Calculated properties

PET-OMAD-S (machine-learned potential) predicts that orthorhombic TaNbRuN3 [Amm2] has a volume of 10 Å^3/atom.

Stillinger-Weber (force field) predicts that trigonal Hg4SSe2Te [P3m1] has a volume of 29 Å^3/atom.

vdW-DF predicts that tetragonal CdSiN2 [I-42d] has a volume of 13 Å^3/atom.

DFT (PBEsol) predicts that orthorhombic CdHg3Te4 [Pmm2] has a volume of 34 Å^3/atom.

DFT (PBEsol) predicts that AlB3P2Sb2 [Cmm2] (at 12 GPa) has a volume of 15 Å^3/atom.

r²SCAN+rVV10 predicts that cubic MgTiRuIr [F-43m] (+1% equibiaxial strain in (111)) has a volume of 15 Å^3/atom.

r2SCAN meta-GGA predicts that CuBiZrS4 [Imma] (at 0.5 GPa) has a volume of 22 Å^3/atom.

SevenNet-l3i5 (machine-learned potential) gives hexagonal TaTi2C3 [P-6m2] a volume of 11 Å^3/atom.

DFT (PBEsol) predicts that tetragonal MoCu6Al [P4/mmm] has a volume of 12 Å^3/atom.

EAM (force field) gives cubic MoCo3 [Pm-3m] a volume of 12 Å^3/atom. Experimentally, MoCo3 (P63/mmc) has a volume of 11.69 Å³/atom (diffraction).

HSEsol gives orthorhombic Mo2InSn3 [Fmm2] a volume of 20 Å^3/atom.

r²SCAN+rVV10 predicts that half-Heusler TaFeSb [F-43m] (+2.4% biaxial strain in the (111) plane) has a volume of 18 Å^3/atom.

MACE-MPA-0 (machine-learned potential) gives triclinic SrCuAgSiSSe3 [P1] a volume of 23 Å^3/atom.

HSE06 hybrid DFT gives CoB [Pnma] (-1.5% biaxial strain in the (010) plane) a volume of 7 Å^3/atom. Experiment gives unstrained CoB (Pnma) a volume of 7.86 Å³/atom (diffraction).

vdW-DF2 gives cubic ZnLa3O [Pm-3m] a volume of 27 Å^3/atom.

PET-MAD-S 1.6 (machine-learned potential) predicts that cubic HfV3C4 [Pm-3m] has a volume of 10 Å^3/atom.

DFT (PBEsol) gives rhombohedral Ta4Ge3Sn [R3m] a volume of 19 Å^3/atom.

r²SCAN+D4 predicts that LiLuC2O6 [R-3] has a volume of 10 Å^3/atom.

DFT (PBEsol) gives γ-Ni2SiO4 a volume of 9 Å^3/atom. When Ni2SiO4 (Fd-3m) is measured, the volume is 9.30 Å³/atom (293 K, diffraction).

r²SCAN+SOC predicts that trigonal CaLaIrCu [P3m1] has a volume of 24 Å^3/atom.

SevenNet-0 (machine-learned potential) predicts that orthorhombic SnGeS4 [Cmmm] has a volume of 24 Å^3/atom.

DFT-LDA gives Tl2HSCl [P4mm] a volume of 22 Å^3/atom.

rVV10 predicts that trigonal Hf2SnS2Se4 [P3m1] has a volume of 25 Å^3/atom.

rVV10 gives tetragonal SrAl2Te4 [I422] (-1.5% equibiaxial strain in (001)) a volume of 33 Å^3/atom.

HSE06 hybrid DFT predicts that monoclinic Cu2SiS3 [Cc] has a volume of 18 Å^3/atom.

GFN1-xTB (tight binding) gives tetragonal InAl2P3 [I-4m2] ([001] axis strained uniaxially by +1%) a volume of 23 Å^3/atom.

PBEsol+D3 predicts that rock-salt MgSe [Fm-3m] has a volume of 20 Å^3/atom.

HSEsol gives Zr2GaC [P63/mmc] a volume of 17 Å^3/atom.

SOGGA predicts that AgPbP [R3m] has a volume of 28 Å^3/atom.

PET-MAD-S 1.6+D3(BJ) (machine-learned potential) gives α-PbO2-type GeO2 a volume of 9 Å^3/atom. Experimentally, GeO2 (P42/mnm) has a volume of 9.26 Å³/atom (diffraction).

r2SCAN meta-GGA gives MoRuCoSi3 [Pmm2] a volume of 15 Å^3/atom.

DFT (PBEsol) predicts that hexagonal NiSn [P63/mmc] has a volume of 17 Å^3/atom. When NiSn (P63/mmc) is measured, the volume is 18.18 Å³/atom (diffraction).